compound & symmetry & case & theory & result & measured \\
\hline
tetragonal ZnPt(CN)$_{4}$ & P4$_{2}$/mcm, tetragonal & - & HSE06 & calculated minimum vertical gap between the valence and conduction bands 5.59 eV & - \\
triclinic KVW$_{3}$O$_{12}$ & P1, triclinic & spin-unpolarized & r²SCAN & calculated minimum vertical gap between the valence and conduction bands 3.01 eV & - \\
tetragonal AgSiF₅ & I4̄ & - & HSE06 & calculated minimum vertical gap between the valence and conduction bands 5.08 eV & - \\
NaAsTe2 & Ccc2 & - & r²SCAN+rVV10 & calculated minimum vertical gap between the valence and conduction bands 1.30 eV & - \\
Sn(BF4)F & P-1 & - & HSE06 & calculated minimum vertical gap between the valence and conduction bands 6.10 eV & - \\
hexagonal KInO$_{2}$ & P6$_{3}$/mmc, hexagonal & - & HSE06 & calculated minimum vertical gap between the valence and conduction bands 3.82 eV & - \\
rhombohedral LiAl$_{2}$SbO$_{6}$ & R3, rhombohedral & - & HSE06 & calculated minimum vertical gap between the valence and conduction bands 5.77 eV; theoretical density 4.92 g/cm3; energy above the lowest-energy combination of other phases 44 meV/atom & - \\
rhombohedral BaTeO$_{3}$ & R3c, rhombohedral & - & HSE06 & calculated minimum vertical gap between the valence and conduction bands 4.42 eV & BaTeO3 (P21/m): smallest direct gap = 3.8 eV (powder, diffuse reflectance) \\
trigonal Al$_{2}$CF$_{2}$ & P3m1, trigonal & - & HSE06 & calculated minimum vertical gap between the valence and conduction bands 1.84 eV & - \\
hexagonal LiSnN & P6$_{3}$mc, hexagonal & - & HSE06 & calculated minimum vertical gap between the valence and conduction bands 2.08 eV & - \\
orthorhombic KAlF$_{4}$ & Pnma, orthorhombic & - & r²SCAN & calculated minimum vertical gap between the valence and conduction bands 8.02 eV & - \\
orthorhombic Li$_{2}$Tl$_{2}$SiS$_{4}$ & C222, orthorhombic & - & HSE06 & calculated minimum vertical gap between the valence and conduction bands 2.92 eV & - \\
monoclinic Tl$_{2}$CaHfS$_{4}$ & C2/c, monoclinic & - & HSE06 & calculated minimum vertical gap between the valence and conduction bands 2.19 eV & - \\
sperrylite (PtAs$_{2}$) & - & - & HSE06 & calculated minimum vertical gap between the valence and conduction bands 1.44 eV & - \\
tetragonal MgGa$_{2}$Te$_{4}$ & I-42m, tetragonal & - & HSE06 & calculated minimum vertical gap between the valence and conduction bands 1.35 eV; calculated electronic band gap E$_{g}$ with SOC included 1.07 eV & - \\
orthorhombic LaAl$_{3}$P$_{4}$ & Ama2, orthorhombic & - & HSE06 & calculated minimum vertical gap between the valence and conduction bands 0.93 eV & - \\
monoclinic CsAlH$_{5}$As$_{3}$O$_{12}$ & Cc, monoclinic & - & r²SCAN & calculated minimum vertical gap between the valence and conduction bands 4.52 eV & - \\
orthorhombic SrAg₂SiTe₄ & I222 & - & HSE06 & calculated minimum vertical gap between the valence and conduction bands 0.12 eV & - \\
Na3ScBr6 & C2 & - & HSE06 & calculated minimum vertical gap between the valence and conduction bands 4.72 eV & - \\
Na5(HPO4)(PO4) & Cm & - & HSE06 & calculated minimum vertical gap between the valence and conduction bands 5.63 eV & - \\
monoclinic GaTeI & P2$_{1}$/c, monoclinic & - & HSE06 & calculated minimum vertical gap between the valence and conduction bands 2.53 eV & - \\
monoclinic PbWO$_{3}$(TeO$_{3}$) & Cm, monoclinic & - & HSE06 & calculated minimum vertical gap between the valence and conduction bands 3.88 eV & - \\
PdZrCl6 & C2/c & - & HSE06 & calculated minimum vertical gap between the valence and conduction bands 3.19 eV & - \\
trigonal SrAlSiH & P-3m1, trigonal & - & HSE06 & calculated minimum vertical gap between the valence and conduction bands 0.85 eV & - \\